Computed values

Rh2VSn (I4/mmm) | BEEF-vdW | average volume per atom: 15.6 Å3/atom [experiment: volume 15.04 Å³/atom (diffraction)]
CsYTe3O8 (R-3) | HSE06+D3 | average volume per atom: 16.6 Å3/atom [experiment: volume 17.48 Å³/atom (298 K, diffraction)]
monoclinic Ag₃VO₄ | HSE06+D3 | calculated E_g: 2.11 eV
L12 ScRh₃ | r²SCAN+rVV10 | average volume per atom: 14.6 Å3/atom [experiment: volume 14.81 Å³/atom (diffraction)]
B1 KI | r²SCAN+D3 | ε(0): 4.8 [experiment: static permittivity 4.94 (cubic, at 2 MHz)]
DyVO4 (I41/amd) | B3LYP | bulk elastic modulus: 134 GPa [experiment: bulk modulus 140 GPa (from the elastic constants)]
GaN | MS2 | effective isotropic shear modulus μ: 107 GPa | tensile modulus (isotropic): 270 GPa | aggregate Poisson's ratio: 0.266 | C11: 349 GPa | C12: 132 GPa | C13: 97.1 GPa [experiment: shear modulus 120 GPa (isotropic average), Young's modulus 290 GPa, Poisson's ratio 0.23 (biaxial strain, survey of literature data, x-ray lattice strain), C11 390 GPa (single crystal, 300 K), C12 145 GPa (wurtzite), C13 106 GPa (single crystal, 300 K)]
BeAl₂O₄ (Pnma) | LAK | average volume per atom: 8.2 Å3/atom [experiment: volume 8.16 Å³/atom (diffraction)]
Cd₄As₂Br₃ (Pa3̄) | DFT-PBEsol | a-axis length: 12.614 Å [experiment: a = 12.625 Å (150 K, diffraction)]
ilmenite (FeTiO₃) | DFT-HSE06 | calculated E_g: 2.35 eV
KSb (P2₁/c) | r²SCANh | a-axis length: 7.233 Å | lattice constant b: 6.964 Å | c-axis lattice parameter: 13.472 Å | lattice parameter β: 115.17 degrees [experiment: a = 7.156, b = 6.917, c = 13.355 Å (diffraction, on the paper's own axes)]
URu₂Si₂ (I4/mmm) | r²SCAN+D4 | total magnetic moment per atom: 0.46 μB per atom
SrSn₂Se₄ (Fdd2), r2SCAN+rVV10 optimized structure | G0W0 and the Wannier-Mott model, for the lowest exciton, which may be dark or indirect (remark: it relaxed far from the starting structure; with the binding by the Wannier–Mott model) | calculated opt. band gap: 2.11 eV
KAl3(SO4)2(OH)6 (R-3m) | rev-vdW-DF2 | formation enthalpy: -1.93 eV atom⁻¹ [experiment: formation enthalpy -5169.8 kJ/mol (alunite, 298 K, synthetic, almost stoichiometric)]
B2 TiCo (Pm-3m) | LAK | bulk elastic modulus: 141 GPa [experiment: bulk modulus 154 GPa]
scheelite-type BaWO₄, at the r2SCAN+D4 geometry | DFT-r2SCAN | optical permittivity ε_opt: 3.29
Rb₂Cu₂TiS₄ (P4₂/mcm) | DFT-HSE06 | average volume per atom: 23.6 Å3/atom [experiment: volume 22.95 Å³/atom (153 K, diffraction)]
PrPt (Pnma) | rev-vdW-DF2 | formation enthalpy: -1.14 eV atom⁻¹ [experiment: PrPt (Cmcm): formation enthalpy -206.9 kJ/mol, or -1.072 eV/atom (298 K, high temperature calorimetry)]
α-Hf | PBE+D3 | longitudinal velocity of sound: 3.74 km/s | transverse acoustic velocity: 2.07 km/s | characteristic Debye temperature Θ: 246 K [experiment: longitudinal speed of sound 3840 m/s (polycrystal), transverse speed of sound 2000 m/s (hcp), Debye temperature 252 K (99.96% purity)]
YInO3 (P63cm) | PBE0 | ε(0): 12.5 [experiment: static permittivity 10 (hexagonal, 298 K, impedance analysis)]
HgF (I4/mmm) | MACE-MPA-0 (a learned potential that was trained on PBE), at its own relaxed structure and not DFT's | formation enthalpy: -1.19 eV atom⁻¹ [experiment: formation enthalpy -485.3 kJ/mol for Hg2F2 (298.15 K)]
skutterudite CeOs₄P₁₂ | r²SCAN0 | average volume per atom: 15.3 Å3/atom
Ni₂VGa (Fm3̄m) | vdW-DF-cx | formation enthalpy: -0.31 eV atom⁻¹
Pb₃Bi(PO₄)₃ (Cc) | r²SCAN+rVV10, corrected for spin-orbit coupling | formation enthalpy: -2.03 eV atom⁻¹